| compound | space group | system | method | remark | result | lab value |
|---|---|---|---|---|---|---|
| B1 sodium bromide | - | - | PET-OMAD-S (machine-learned potential) | - | Poisson's ratio (Hill average) 0.252; longitudinal speed of sound in a polycrystal 3.369 km/s; transverse speed of sound in a polycrystal 1.940 km/s; elastic Debye temperature 216.2 K | Poisson's ratio = 0.26, longitudinal speed of sound = 3.33 km/s (298 K), transverse speed of sound = 1.89 km/s (at 298 K), Debye temperature = 225 K (rocksalt, calorimetric, low-temperature limit) |
| ordered Sc₀.₂₅Ga₀.₂₅Al₀.₅N | No. 99 | - | MS2 | - | computed band gap 1.1 eV | - |
| BeZnS₂ | No. 115 | -3.6% uniaxial strain along [001] | DFT (PBEsol) | - | computed band gap 2.9 eV | - |
| TiWCuAl | No. 216 | - | DFT (r2SCAN) | - | bulk modulus 162 GPa | - |
| rutile MgF2 | P42/mnm | - | optB88-vdW | - | computed smallest direct gap 6.706 eV | band gap = 12.0 eV |
| CuAu-ordered Ga2PAs | P-4m2 | - | GFN1-xTB (tight binding) | - | volume 23 Å³/atom | - |
| rock-salt zirconium nitride | No. 225 | -0.75% biaxial strain in the (001) plane | WC | - | volume 12 Å³/atom | unstrained ZrN (Fm-3m): volume = 11.99 Å³/atom (diffraction) |
| ScAlN2 | P4/nmm | +1.6% biaxial strain in the (001) plane | DFT (r2SCAN) | - | computed band gap 0.6 eV | - |
| ordered In₀.₅Al₀.₅P | No. 156 | - | PBEsol on HSE06 bands + spin-orbit coupling | - | electron mobility at 300 K (mean over directions) 157.9 cm²/(V s); electron mobility at 300 K (in the basal plane) 158.0 cm²/(V s); electron mobility at 300 K (along c) 157.8 cm²/(V s); electron mobility at 300 K (in the strained plane, on average) 158.0 cm²/(V s); electron mobility at 300 K (normal to the strained plane) 157.8 cm²/(V s); hole mobility at 300 K (mean over directions) 146.4 cm²/(V s) | In0.5Al0.5P (alloy, F-43m): electron mobility = 400 cm²/(V s) (1e+17 carriers per cm³, 300 K, n-type, Se-doped) |
| platinum | - | +2.4% biaxial strain in the (001) plane | DFT (PBE) | - | volume 16 Å³/atom | unstrained Pt (Fm-3m): volume = 15.08 Å³/atom (diffraction) |
| cubic cesium silver antimony chloride | - | at 6 GPa | DFT (r2SCAN) | - | volume 27 Å³/atom | Cs2AgSbCl6 (Fm-3m) at ambient pressure: volume = 30.32 Å³/atom (213 K, diffraction) |
| A15 Cr₃Ge | - | - | DFT (PBEsol) | without LO-TO splitting | highest zone-center phonon 331 cm-1 | - |
| AgMo | Cmme | - | TPSS | - | density of states within about 0.2 eV of the Fermi level 0.597 states/eV per atom; mean Fermi velocity 5.616 10⁵ m/s | - |
| Zr₂VB₆ | No. 166 | - | DFT (PBE) | - | density of states within about 0.4 eV of the Fermi level 0.277 states/eV per atom; energy of mixing from ZrB2 and VB2 in the P6/mmm structure 79.26 meV/atom | - |
| shandite Ni₃Sn₂S₂ | - | -0.75% biaxial strain in the (0001) plane | DFT (LDA) | - | volume 15 Å³/atom | unstrained Ni3Sn2S2 (R-3m): volume = 16.19 Å³/atom (diffraction) |
| zinc-blende boron phosphide | No. 216 | - | PET-OMAD-S (machine-learned potential) | - | shear modulus (Hill average) 133.7 GPa; Young's modulus (Hill average) 313.4 GPa; elastic constant C11 300.2 GPa; elastic constant C12 89.27 GPa; elastic constant C44 156.6 GPa; Poisson's ratio (Hill average) 0.173 | shear modulus = 136 GPa, Young's modulus = 362 GPa (polycrystal, nanoindentation), C11 = 315 GPa (zincblende), C12 = 83 GPa (single crystal, picosecond interferometry at room temperature), C44 = 160 GPa (293 K), Poisson's ratio = 0.15 (polycrystal, derived from nanoindentation modulus and X-ray bulk modulus) |
| NiAs-type PtSb | P63/mmc | - | AM05 | - | density of states within about 0.2 eV of the Fermi level 0.445 states/eV per atom; mean Fermi velocity 8.230 10⁵ m/s; shear modulus (Hill average) 30.13 GPa; Young's modulus (Hill average) 84.13 GPa; elastic constant C11 161.4 GPa; elastic constant C12 120.4 GPa | - |
| V₃Sb | No. 223 | on the lattice of Nb3Sb | rev-vdW-DF2 | - | computed band gap 0.0 eV | unstrained V3Sb (phase not stated): band gap = 0 eV (a metal, no gap) |
| zinc oxide | - | -1.5% biaxial strain in the (0001) plane, other dimensions held | PET-OMAD-S (machine-learned potential) | - | energy relative to the unstrained cell 5.416 meV/atom; mean in-plane stress, positive in tension -5.046 GPa | - |
| rock-salt lanthanum arsenide | No. 225 | - | DFT (PBEsol) | - | bulk modulus 71 GPa | bulk modulus = 92 GPa |
| Hf₂ZrCN₂ | No. 156 | - | PET-OMat-S (machine-learned potential) | - | volume 12 Å³/atom | - |
| rock-salt NbC | Fm-3m | -0.75% uniaxial strain along [001] | DFT (r2SCAN) | - | resistivity times mean free path, ρλ (in the basal plane) 7.182 10⁻¹⁶ Ω m²; resistivity times mean free path, ρλ (along c) 7.065 10⁻¹⁶ Ω m²; energy relative to the unstrained cell 1.245 meV/atom; uniaxial stress, positive in tension -4.891 GPa | - |
| beta-lanthanum | - | +1% biaxial strain in the (001) plane | DFT (PBEsol) | doubtful | resistivity from phonons at 300 K (in the basal plane) 92.00 μΩ cm; resistivity from phonons at 300 K (along c) 92.49 μΩ cm; electron-phonon coupling constant λ 3.105; electrons' mean free path at 300 K 0.853 nm | unstrained La (fcc, Fm-3m): resistivity = 65 μΩ cm (273.15 K, ideal resistivity, impurity part subtracted); unstrained La (α, P63/mmc): electron–phonon coupling constant = 0.76 |
| MgCuO₂ | No. 115 | - | SCAN | - | largest spin moment on one atom 0.673 μB | - |